Computed values

DFT-PBE predicts that face-centered cubic aluminium has a C44 of 30.74 GPa. As measured, Al (Fm-3m) has a C44 of 28.5 GPa (fcc).
MACE-MPA-0+D3(BJ) (machine-learned potential) gives Cs3AgO in P63/mmc a C44 of 8.37 GPa, a ν_VRH of 0.197, a speed of sound (longitudinal, polycrystalline) of 2.294 km s⁻¹, a polycrystalline transverse sound velocity of 1.408 km s⁻¹ and a Debye temperature from elastic wave velocities of 137.8 K.
DFT (r2SCAN) gives L12 TiNi₃ in Pm3̄m, cubic a C44 of 129.7 GPa, a ν_VRH of 0.285, a speed of sound (longitudinal, polycrystalline) of 6.577 km s⁻¹, a polycrystalline transverse sound velocity of 3.605 km s⁻¹ and a Debye temperature from elastic wave velocities of 531.2 K.
PET-MAD-S 1.6 (machine-learned potential) predicts that rhombohedral InBAsSb in R3m, rhombohedral has a C44 of 37.67 GPa, a ν_VRH of 0.239, a Vickers hardness (empirical model) of 6.315 GPa, a speed of sound (longitudinal, polycrystalline) of 4.577 km s⁻¹, a polycrystalline transverse sound velocity of 2.681 km s⁻¹ and a Debye temperature from elastic wave velocities of 311.2 K.
PET-OMat-S (machine-learned potential) predicts that hexagonal HfNbN₂ in P6̄m2, hexagonal has a C44 of 156.7 GPa, a ν_VRH of 0.232, a speed of sound (longitudinal, polycrystalline) of 6.910 km s⁻¹, a polycrystalline transverse sound velocity of 4.081 km s⁻¹ and a Debye temperature from elastic wave velocities of 596.8 K.
BLYP predicts that L12 NbRu3 in Pm-3m has a C44 of 143.2 GPa, a ν_VRH of 0.300, a speed of sound (longitudinal, polycrystalline) of 5.981 km s⁻¹, a polycrystalline transverse sound velocity of 3.196 km s⁻¹ and a Debye temperature from elastic wave velocities of 427.1 K.
PET-OMat-S (machine-learned potential) gives Fe3Pd in P-3m1 a C44 of 67.02 GPa.
revPBE gives bcc molybdenum a C44 of 103.3 GPa, a ν_VRH of 0.300, a speed of sound (longitudinal, polycrystalline) of 6.498 km s⁻¹, a polycrystalline transverse sound velocity of 3.473 km s⁻¹ and a Debye temperature from elastic wave velocities of 458.2 K. In the lab, it shows a C44 of 108.9 GPa (bcc, 298 K), a Poisson's ratio of 0.32 (isotropic), a longitudinal speed of sound of 6.25 km/s (polycrystal, 295 K), a transverse speed of sound of 3.35 km/s (polycrystal, 295 K) and a Debye temperature of 380 K (bcc, mean value).
GFN1-xTB (tight binding) gives trigonal TiWS₃Se in P3m1, trigonal a C44 of 5.60 GPa and a ν_VRH of 0.324.
MACE-MPA-0 (machine-learned potential) gives NbAs in I41md a C44 of 93.50 GPa, a ν_VRH of 0.270, a speed of sound (longitudinal, polycrystalline) of 6.179 km s⁻¹, a polycrystalline transverse sound velocity of 3.470 km s⁻¹ and a Debye temperature from elastic wave velocities of 443.2 K. When it is measured, the Debye temperature is 450 K (Weyl semimetal phase, single crystal, calorimetric, thermal relaxation calorimetry).
SevenNet-0 (machine-learned potential) predicts that tetragonal InTiCN in P4/mmm, tetragonal (remark: doubtful: it relaxed to a cell whose proportions differ from the given one's by over 8%) has a C44 of 82.98 GPa, a ν_VRH of 0.309, a speed of sound (longitudinal, polycrystalline) of 7.078 km s⁻¹, a polycrystalline transverse sound velocity of 3.723 km s⁻¹ and a Debye temperature from elastic wave velocities of 545.1 K.
DFT-PBEsol predicts that tetragonal ordered GeSe₀.₅Te₀.₅ in P4/mmm, tetragonal (at p = 1.5 GPa) has a C44 of 26.72 GPa, a ν_VRH of 0.217, a speed of sound (longitudinal, polycrystalline) of 4.500 km s⁻¹, a polycrystalline transverse sound velocity of 2.705 km s⁻¹ and a Debye temperature from elastic wave velocities of 312.4 K.
PET-OMAD-S (machine-learned potential) predicts that rhombohedral WTeSe₆ in R3̄, rhombohedral has a C44 of 33.22 GPa, a ν_VRH of 0.333, a speed of sound (longitudinal, polycrystalline) of 3.208 km s⁻¹, a polycrystalline transverse sound velocity of 1.605 km s⁻¹ and a Debye temperature from elastic wave velocities of 186.5 K.
PET-MAD-S 1.6 (machine-learned potential) gives hexagonal InBeAs in P6₃/mmc, hexagonal a C44 of 5.23 GPa, a ν_VRH of 0.313, a speed of sound (longitudinal, polycrystalline) of 3.394 km s⁻¹, a polycrystalline transverse sound velocity of 1.770 km s⁻¹ and a Debye temperature from elastic wave velocities of 213.0 K.
PET-OMat-S (machine-learned potential) gives tetragonal CoIr₂Si₆ in I4/mmm, tetragonal a C44 of 42.15 GPa.
rigid-ion Morse (force field) gives trigonal Mg₄GeSiO₈ in P3m1, trigonal a C44 of 59.36 GPa, a ν_VRH of 0.304, a speed of sound (longitudinal, polycrystalline) of 7.095 km s⁻¹, a polycrystalline transverse sound velocity of 3.763 km s⁻¹ and a Debye temperature from elastic wave velocities of 561.4 K.